DFT results

compound & space group & system & method & remark & result & measured \\
\hline
La$_{2}$AuCoSb$_{4}$ & P$\bar{4}$m2 & biaxially strained by +1.5% in the (001) plane & PET-OMat-S (machine-learned potential) & - & E$_{strain}$ 2.878 meV per atom; mean in-plane stress (negative in compression) 1.181 GPa & - \\
defect chalcopyrite zinc indium selenide & - & biaxially strained by +1% in the (001) plane & PET-OMAD-S (machine-learned potential) & - & E$_{strain}$ 0.750 meV per atom; mean in-plane stress (negative in compression) 0.454 GPa & - \\
Sr$_{2}$NbSnO$_{6}$ & P4/m & - & MACE-MPA-0 (machine-learned potential) & - & formation enthalpy -2.63 eV atom⁻¹ & - \\
CaMn$_{2}$Si$_{4}$O$_{12}$ & C2 & - & optB88-vdW & - & maximum site-projected spin moment 3.576 Bohr magnetons & - \\
Zn3Cu3Si2 & Pmmm & at 8 GPa & CHGNet 0.3.0 (machine-learned potential) & - & atomic volume 12.6 Å³ per atom & - \\
Ag$_{2}$Co$_{2}$AlGaO$_{6}$ & Pmm2 & ferromagnetic & HSEsol & - & maximum site-projected spin moment 2.516 Bohr magnetons & - \\
Mn$_{6}$RuPdN$_{2}$ & P4/mmm & - & r²SCAN & - & mean density of states in a window of roughly ±0.2 eV centred on E$_{F}$ 0.779 states/eV per atom; spin polarization near E$_{F}$ 23.19 %; maximum site-projected spin moment 3.588 Bohr magnetons & - \\
PbHgS$_{2}$ & P3m1 & with the lattice vectors of PbCdS$_{2}$ & GGA-PBEsol & - & electron effective mass 0.19 m₀ & - \\
NaNbO3 & Amm2 & -1% uniaxial strain along [010] & GGA-PBEsol & - & E$_{strain}$ 0.759 meV per atom; axial stress under uniaxial loading (tensile positive) -1.968 GPa & - \\
Ti$_{2}$PdNiSi$_{4}$ & Pm & uniaxially strained by +1.2% along [001] & PET-OMat-S (machine-learned potential) & - & atomic volume 14.3 Å³ per atom & - \\
CdHgTe$_{2}$ & P$\bar{4}$m2 & - & r²SCAN & - & atomic volume 35.4 Å³ per atom & - \\
SbInS$_{2}$Te & Imm2 & - & PET-OMat-S (machine-learned potential) & - & atomic volume 35.6 Å³ per atom & - \\
hafnium titanate (HfTiO$_{4}$) & P2$_{1}$/m & under 1.5 GPa & GGA-PBE & doubtful & electron effective mass 2.58 m₀ & - \\
CsRbSnFI$_{5}$ & Imm2 & - & r²SCAN & - & calculated E$_{g}$ 1.00 eV & - \\
Ga$_{3}$AlAsSb$_{3}$ & P3m1 & - & GGA-PBE & - & atomic volume 28.5 Å³ per atom & - \\
Zr$_{4}$LiAlC$_{2}$ & P$\bar{6}$m2 & - & PET-OMat-S (machine-learned potential) & - & C$_{44}$ 12.57 GPa & - \\
La$_{2}$YLuO$_{6}$ & Pm & - & MACE-MPA-0 (machine-learned potential) & - & softest optical mode frequency at q = 0 (negative if unstable) 56.05 cm⁻¹ & - \\
SrCaCo2O4 & I4/mmm & +0.75% biaxial strain in the (110) plane & GGA-PBE & - & a-axis length 5.430 Å; lattice parameter c 6.892 Å; density 5.060 g/cm3; nearest-neighbor distance averaged over all atoms 2.079 Å; shortest Ca–neighbor distance in the first coordination shell 2.570 Å; maximum distance from Ca to its first-shell neighbors 2.589 Å & - \\
orthorhombic silicon(IV) sulfide & - & biaxially strained by +0.8% in the (001) plane & r2SCAN+D4 & - & static ε$_{r}$ 4.9 & - \\
ideal β-cristobalite germanium oxide & Fd$\bar{3}$m & - & r²SCAN & - & electron effective mass 0.34 m₀ & - \\
Al$_{2}$TaNbO$_{8}$ & P2 & - & TPSS & doubtful: it includes the strain energy of another functional's geometry & formation enthalpy -2.86 eV atom⁻¹ & - \\
stage-1 rubidium graphite & - & uniaxially strained by +1.2% along [010] & GGA-PBE & - & E$_{strain}$ 2.714 meV per atom; axial stress under uniaxial loading (tensile positive) 6.550 GPa & - \\
delta-tungsten mononitride & - & - & RPBE & - & calculated E$_{g}$ 0.00 eV & - \\
wurtzite zinc telluride & P6$_{3}$mc & - & HSE03 & - & calculated E$_{g}$ 2.09 eV & ZnTe (P63mc): band gap 2.3 eV (nanostructure, micro-photoluminescence of single nanowires at room temperature) \\
Bi2Sb4Se2Te7 & C2/m & +2.4% uniaxial strain along [010] & PBE+D3(BJ) & - & a-axis length 21.95 Å; b-axis length 4.345 Å; lattice parameter c 10.04 Å; density 6.972 g/cm3; nearest-neighbor distance averaged over all atoms 3.008 Å; shortest Sb–neighbor distance in the first coordination shell 2.966 Å & - \\
Ba$_{6}$In$_{5}$N & R$\bar{3}$c & - & GGA-PBEsol & - & calculated E$_{g}$ 0.00 eV & - \\
ScCu$_{2}$InO$_{4}$ & P$\bar{3}$m1 & - & GGA-PBE & without LO-TO splitting & ω$_{max}$(Γ) 699 cm⁻¹ & - \\
cubic SrF2 & Fm-3m & +1.2% biaxial strain in the (110) plane & GGA-PBEsol & - & softest optical mode frequency at q = 0 (negative if unstable) 201.2 cm⁻¹; ε$_{∞}$ (isotropic average) 2.270 & unstrained SrF2 (fluorite, Fm-3m): electronic permittivity 2.07 (80 K) \\
In$_{4}$AsPN$_{2}$ & P$\bar{4}$2m & - & r²SCAN & doubtful: it includes the strain energy of another functional's geometry & formation enthalpy -0.05 eV atom⁻¹ & - \\
lead tin tetrafluoride (PbSnF$_{4}$) & C222$_{1}$ & biaxially strained by +1% in the (010) plane & r²SCAN & - & maximum distance from Sn to its first-shell neighbors 2.291 Å; strain perpendicular to the (010) plane -0.157 % & - \\
ZnSiO3 & R32 & -3% uniaxial strain along [0001] & MACE-MPA-0 (machine-learned potential) & - & E$_{strain}$ 9.578 meV per atom; axial stress under uniaxial loading (tensile positive) -11.07 GPa & - \\
Ta2Nb2MoC5 & Imm2 & - & GGA-PBE & - & a-axis length 3.152 Å; b-axis length 4.457 Å; lattice parameter c 15.78 Å; density 10.54 g/cm3; nearest-neighbor distance averaged over all atoms 2.220 Å & - \\